DFT results

Ca₂GaPd₃ (R-3m) by MS-B86bl => mean density of states in a window of roughly ±0.2 eV centred on E_F 0.399 states/eV per atom
L21 AlCo₂Ta by DFT-PBEsol => mean density of states in a window of roughly ±0.2 eV centred on E_F 0.435 states/eV per atom, average Fermi velocity 2.940 10⁵ m/s, near-E_F spin polarization 16.11 %, largest on-site spin moment 0.992 Bohr magnetons; vs expt.: ordered moment 0.75 μB (for Co)
C₂HfN₂Ti₃ (Cmmm), fixed Ti₃NbC₂N₂ cell by r²SCAN-L => mean density of states in a window of roughly ±0.2 eV centred on E_F 0.321 states/eV per atom
HfPd₅ (Cmmm) by PBEsol+SOC => mean density of states in a window of roughly ±0.2 eV centred on E_F 0.453 states/eV per atom